When RbMoO(PO$_4$)Cl (P4/nmm, #129) is calculated with r2SCAN+U (remark: without LO-TO splitting), the maximum zone-center phonon frequency (no LO-TO splitting) is 1139 cm^-1.
When Zr$_2$RuPdSb$_2$ (I$\bar{4}$2d, #122) is calculated with DFT-r2SCAN (remark: without LO-TO splitting), the maximum zone-center phonon frequency (no LO-TO splitting) is 223 cm^-1.
When K$_2$Be(C$_2$O$_4$)$_2$ (Pnma, #62) is calculated with DFT-r2SCAN (remark: without LO-TO splitting), the maximum zone-center phonon frequency (no LO-TO splitting) is 1761 cm^-1.
When MnSc$_2$S$_4$ (C2/m, #12) is calculated with DFT-r2SCAN (remark: without LO-TO splitting), the maximum zone-center phonon frequency (no LO-TO splitting) is 352 cm^-1.
We ran DFT-r2SCAN on NaSr$_2$PuO$_6$ (P2$_1$/c, #14) (remark: without LO-TO splitting) and found that its maximum zone-center phonon frequency (no LO-TO splitting) is 705 cm^-1.
We ran DFT-r2SCAN on Co$_2$MnSe$_4$ (C2/m, #12) (remark: without LO-TO splitting) and found that its maximum zone-center phonon frequency (no LO-TO splitting) is 256 cm^-1.
We ran DFT-r2SCAN on BaCu4S3 (Cmcm) (remark: has imaginary modes; without LO-TO splitting) and found that its maximum zone-center phonon frequency (no LO-TO splitting) is 310 cm^-1.
When BaLaBS4 (P21/m) is calculated with DFT-r2SCAN (remark: without LO-TO splitting), the maximum zone-center phonon frequency (no LO-TO splitting) is 629 cm^-1.
We ran r2SCAN+U on BiCoTeO$_6$ (P$\bar{3}$1c, #163) (remark: without LO-TO splitting) and found that its maximum zone-center phonon frequency (no LO-TO splitting) is 713 cm^-1.
When spinel CdFe$_2$O$_4$ (Fd$\bar{3}$m, #227) is calculated with r2SCAN+U (remark: without LO-TO splitting), the maximum zone-center phonon frequency (no LO-TO splitting) is 664 cm^-1. When CdFe2O4 (Fd-3m) is measured, the highest zone-centre phonon is 644 cm⁻¹ (powder, Raman).
When MgNi4O8 (R-3m) is calculated with r2SCAN+U (remark: without LO-TO splitting), the maximum zone-center phonon frequency (no LO-TO splitting) is 661 cm^-1.
We ran r2SCAN+rVV10 on SrMg$_2$BiSb (P3m1, #156) (remark: without LO-TO splitting) and found that its maximum zone-center phonon frequency (no LO-TO splitting) is 242 cm^-1.
We ran DFT-r2SCAN on CaMgSe$_2$ (R$\bar{3}$m, #166) (remark: without LO-TO splitting) and found that its maximum zone-center phonon frequency (no LO-TO splitting) is 289 cm^-1.
We ran DFT-r2SCAN on AgBS$_2$ (I$\bar{4}$2d, #122) (remark: without LO-TO splitting) and found that its maximum zone-center phonon frequency (no LO-TO splitting) is 647 cm^-1.
When SrB$_5$O$_7$F$_3$ (Cmc2$_1$, #36) is calculated with DFT-r2SCAN (remark: without LO-TO splitting), the maximum zone-center phonon frequency (no LO-TO splitting) is 1459 cm^-1.
We ran r2SCAN+U+rVV10 on CsTi(C2O4)2·5H2O (P21/m) (remark: without LO-TO splitting) and found that its maximum zone-center phonon frequency (no LO-TO splitting) is 3621 cm^-1.